First-principles data

When CsBr<sub>2</sub>F [P4/mmm, tetragonal] is calculated with HSE06@PBE, the calculated E<sub>g</sub> (direct) is 3.155 eV.
When KYSe<sub>2</sub> [R-3m, rhombohedral] is calculated with GGA-PBEsol, the calculated E<sub>g</sub> (direct) is 2.598 eV.
When cubic HgF<sub>2</sub> (at p = 1.5 GPa) is calculated with GGA-PBEsol, the calculated E<sub>g</sub> (direct) is 0.763 eV.
When GaBNP [P3m1] (+3.6% biaxial strain in the (0001) plane, other dimensions held) is calculated with HSE06@PBE, the calculated E<sub>g</sub> (direct) is 1.051 eV.
We ran GGA-PBEsol on KYS<sub>2</sub> [R-3m, rhombohedral] and found that its calculated E<sub>g</sub> (direct) is 2.878 eV.
We ran GLLB-SC on rhombohedral GeTe (biaxial ε<sub>∥</sub> = +2%, (0001) plane) and found that its calculated E<sub>g</sub> (direct) is 1.180 eV.
When In2AlN3 [P-3m1] (+1.5% shear strain between [0001] and [11-20]) is calculated with HSE06@PBE, the calculated E<sub>g</sub> (direct) is 2.260 eV.
We ran HSE on TiSiO<sub>4</sub> [I-4m2, tetragonal] (uniaxial ε_[110] = +2.4%, ε<sub>⊥</sub> = 0) and found that its calculated E<sub>g</sub> (direct) is 3.839 eV.
When unstrained AlP (F-43m) is measured, the smallest direct gap is 3.62 eV. We ran HSE06@PBE on zinc-blende AlP (biaxial ε<sub>∥</sub> = +2.4%, (001) plane) and found that its calculated E<sub>g</sub> (direct) is 3.795 eV.
When CdS (sphalerite, F-43m) at ambient pressure is measured, the band gap is 2.4 eV. We ran HSE on zinc-blende CdS (at p = 8 GPa) and found that its calculated E<sub>g</sub> (direct) is 2.122 eV.
As measured, ZnSe (F-43m) has a band gap of 2.67 eV (zincblende). When cubic ZnSe is calculated with B3PW91, the calculated E<sub>g</sub> (direct) is 2.558 eV.
We ran PBE0@PBE on GaAl<sub>2</sub>P<sub>3</sub> [I-4m2, tetragonal] (uniaxially strained by +0.8% along [001]) (remark: doubtful: the k-mesh, or the interpolation on it, may be too coarse) and found that its calculated E<sub>g</sub> (direct) is 3.290 eV.
In the lab, K2PdBr4 (P4/mmm) shows an optical gap of 1.82 eV (single crystal, 8 K, optical absorption). When K2PdBr4 [P4/mmm] is calculated with GGA-PBE, the calculated E<sub>g</sub> (direct) is 1.170 eV.
As measured, unstrained GaN (wurtzite, P63mc) has a band gap of 3.4 eV (optical). We ran HSE06@PBE on wurtzite GaN (biaxial ε<sub>∥</sub> = +1.5%, (0001) plane) and found that its calculated E<sub>g</sub> (direct) is 2.997 eV.
We ran WC on ordered AlAs<sub>0.5</sub>Sb<sub>0.5</sub> [P-4m2, tetragonal] (at p = 1 GPa) and found that its calculated E<sub>g</sub> (direct) is 0.593 eV.
Experiment gives unstrained AlN (P63mc) a band gap of 6.3 eV (direct). When wurtzite AlN (uniaxially strained by -1.5% along [11-20]) is calculated with GGA-PBEsol, the calculated E<sub>g</sub> (direct) is 4.181 eV.
When ordered Ga<sub>0.25</sub>Sc<sub>0.25</sub>In<sub>0.5</sub>N [R3m, rhombohedral] is calculated with r²SCAN, the calculated E<sub>g</sub> (direct) is 1.801 eV.
In the lab, unstrained InP (F-43m) shows a band gap of 1.35 eV (300 K). When zinc-blende InP (biaxial ε<sub>∥</sub> = +1.5%, (111) plane) is calculated with GLLB-SC, the calculated E<sub>g</sub> (direct) is 1.161 eV.
Measurements on unstrained BAs (F-43m) find a smallest direct gap of 4.12 eV (298 K, ellipsometry). When cubic BAs [F-43m, cubic] (uniaxially strained by +2.4% along [111]) is calculated with HSE06@PBE, the calculated E<sub>g</sub> (direct) is 3.638 eV.
Experiment gives HfO2 (monoclinic, P21/c) a smallest direct gap of 5.61 eV (powder, 300 K, diffuse reflectance). When rutile HfO<sub>2</sub> is calculated with GGA-PBEsol, the calculated E<sub>g</sub> (direct) is 3.977 eV.
Measurements on unstrained ZnS (2H, P63mc) find a band gap of 3.91 eV (2 K, gap at Gamma). When 2H-ZnS ((0001) in-plane biaxial strain of +1.5%, no out-of-plane cell relaxation) is calculated with GGA-PBE, the calculated E<sub>g</sub> (direct) is 1.973 eV.
In experiments on BaCu2S2 (α, Pnma), the band gap is 2.3 eV. When tetragonal BaCu<sub>2</sub>S<sub>2</sub> is calculated with PBE0, the calculated E<sub>g</sub> (direct) is 2.143 eV.
In experiments on BN (hexagonal (h-BN), P63/mmc), the smallest direct gap is 6.45 eV (film, doped, 300 K, photocurrent excitation spectroscopy). When BN [Fmm2, orthorhombic] is calculated with GW (G0W0@PBEsol), the calculated E<sub>g</sub> (direct) is 6.228 eV.
In the lab, LiO (P63/mmc) at ambient pressure shows an optical gap of 3.0 eV (powder, 295 K, UV/Vis diffuse reflectance). We ran HSEsol on hexagonal LiO [P6<sub>3</sub>/mmc, hexagonal] (at p = 3 GPa) and found that its calculated E<sub>g</sub> (direct) is 4.427 eV.